Computed values

Ag2MgGeSe4 in No. 82 by AMSET without the carriers' screening of phonons (r2SCAN's bands fitted to HSE06's, with spin-orbit coupling) -> share of polar phonons in the pure crystal's scattering of electrons at 600 K 94 %, ratio of the best axis's peak power factor with electrons at 600 K by AMSET to the worst axis's at that doping 1.0, peak power factor with electrons at 600 K by AMSET along the best axis 4.6 μW/(cm K²), conductivity with 10¹⁹ electrons per cm³ at 600 K by AMSET 154 S/cm, mobility with 10¹⁹ electrons per cm³ at 600 K by AMSET 96 cm²/(V s)
LiBaSb in No. 194, (20-21)-oriented surface by r2SCAN+rVV10 (remark: may be polar) -> surface energy 0.7 J/m²
AgHg2AlS4 in No. 121, temperature: 300 by HSE06 -> lattice thermal conductivity along c at 300 K by the Boltzmann equation in HSE06 0.75 W/(m K)
FeB-type HfSi by r2SCAN+rVV10 -> volume 17 Å³ per atom; vs measured: volume = 16.97 Å³/atom (diffraction)
URuSb2 in No. 129 by r2SCAN -> volume 23 Å³ per atom
RbLiZnS2 in No. 119, (001)-oriented surface by r2SCAN+rVV10 -> surface energy 0.5 J/m²
SiSe in No. 36 by optB86b-vdW -> magnetic moment 0.0 μB per atom
TaNb2Ga in No. 65 by r2SCAN -> formation energy -0.2 eV per atom
Tc3Co4Si in No. 139, (110)-oriented surface by r2SCAN -> surface energy 2.7 J/m²
Hf3Zr5N8 in No. 166 by r2SCAN -> formation energy -1.9 eV per atom
CuAu-ordered CuAlS2, carriers: holes by PBEsol, with HSE06's band energies -> hole mobility from full matrix elements, along the best axis 68 cm²/(V s), hole mobility in the basal plane, where the crystal is tetragonal, trigonal or hexagonal 54 cm²/(V s), hole mobility along c, where the crystal is tetragonal, trigonal or hexagonal 68 cm²/(V s), weighted hole mobility 97 cm²/(V s), momentum relaxation time of holes 38 fs, size of the Seebeck coefficient with 10¹⁸ holes per cm³, by that model 520 μV/K
TaMoN in No. 129 by Eliashberg theory (on r2SCAN's linear response, with PBEsol's spin-orbit correction) -> Sommerfeld coefficient γ in r2SCAN, with any correction for spin-orbit coupling 2.14 mJ/(mol K²), superconducting temperature by anisotropic Eliashberg theory in r2SCAN, with any correction for spin-orbit coupling 5.2 K, electron-phonon coupling λ 0.40, superconducting temperature by isotropic Eliashberg theory in r2SCAN, with any correction for spin-orbit coupling 0.4 K, spread of the superconducting gap over the Fermi surface in r2SCAN, with any correction for spin-orbit coupling 248 %, London penetration depth without defects in r2SCAN, with any correction for spin-orbit coupling 43 nm
CuV2O6 in No. 2, temperature: 300 by Boltzmann equation in the hybrid HSE06 -> mean width of the phonons, as a share of their frequency, at 300 K by the Boltzmann equation in HSE06 3.01 %, share of the lattice thermal conductivity that is tunnelling between modes at 300 K by the Boltzmann equation in HSE06 9.14 %
Hf2Se in No. 58 by r2SCAN+rVV10 -> bulk modulus 137 GPa
2H-LiNbS2 in P63/mmc, temperature: 300 by HSE06 -> lattice thermal conductivity along c at 300 K by the Boltzmann equation in HSE06 2.59 W/(m K)
AgNiF5 in No. 15 by r2SCAN+U -> density 4.71 g/cm³, energy above competing phases 9 meV/atom